First-principles data

With HSE06@PBE, we obtain for ClCsI$_2$Pb (space group Pmmm) a theoretical bandgap of 3.06 eV. As measured, Ba2LaRuO6 (P-1) has an ordered moment of 1.96 μB (powder, for Ru, neutron diffraction). With GGA-PBEsol, we obtain for Ba2LaRuO6 (space group P-1) a largest atomic spin magnetic moment of 1.498 μ_B.